Calculated properties

compound  symmetry  system  method  result  experiment
Ta  Im-3m  -1.5% biaxial strain in the (111) plane  LDA  mean atomic volume 17 A^3/atom  unstrained Ta (Im-3m): volume = 18.01 Å³/atom (diffraction)
NiAs-type niobium(II) sulfide  -  -  HSE  mean atomic volume 15 A^3/atom  volume = 15.42 Å³/atom (diffraction)
Sc<sub>3</sub>GeSe<sub>2</sub>  Immm  uniaxial strain ε = +1.5% along [100]  HSE12  lowest zone-centre optic mode frequency (negative when imaginary) 110.2 1/cm  -
CdGaSbTe  R3m  (0001) in-plane biaxial strain of +1.5%  B3PW91  computed energy gap 0.6 eV  -
MgHfFe4  F-43m  -  HISS  computed energy gap 0.0 eV  -
Cd<sub>2</sub>Be<sub>3</sub>S<sub>3</sub>Se<sub>2</sub>  R3m  -  Hartree-Fock  mean atomic volume 21 A^3/atom  -
sodium silver telluride (NaAgTe)  P6<sub>3</sub>/mmc  -  r²SCAN  electron effective mass 0.09 mₑ  -
scandium zinc sulfide (Sc<sub>3</sub>ZnS)  Pm-3m  -  r²SCAN  mean atomic volume 22 A^3/atom  -